First-principles data

Cd5HgS3Se3 (P3m1) by DFT (PBEsol) (remark: without LO-TO splitting) → highest-frequency Γ mode without LO–TO splitting 286 1/cm
KTaS3 (R3m), at 2 GPa by hybrid DFT (HSE06) → calculated energy gap 0.9 eV
Ag2GaBC2 (P-6m2) by SevenNet-0 (machine-learned potential) → wavenumber of the lowest-lying optical phonon at the Brillouin zone centre (negative if imaginary) -323.2 1/cm
2H-WSe2 (P63/mmc) by vdW-DF-cx → calculated energy gap 0.8 eV; vs lab value: band gap 1.3 eV (2H, time-resolved ARPES)
ordered InCl0.5Br0.5 (P4/mmm, #123) by PET-MAD-S 1.6 (machine-learned potential) → wavenumber of the lowest-lying optical phonon at the Brillouin zone centre (negative if imaginary) -38.30 1/cm
ordered W0.5Mo0.5S2, 2D sheet by PW91 → calculated direct band gap 1.815 eV
LiAsF6 (R-3) by DFT (PBEsol) (remark: without LO-TO splitting) → highest-frequency Γ mode without LO–TO splitting 665 1/cm; vs lab value: highest zone-centre phonon 712 cm⁻¹ (powder, infrared absorption)
Cd6S4SeTe (P3m1, #156) by DFT (PBE) → formation energy -0.6 eV atom⁻¹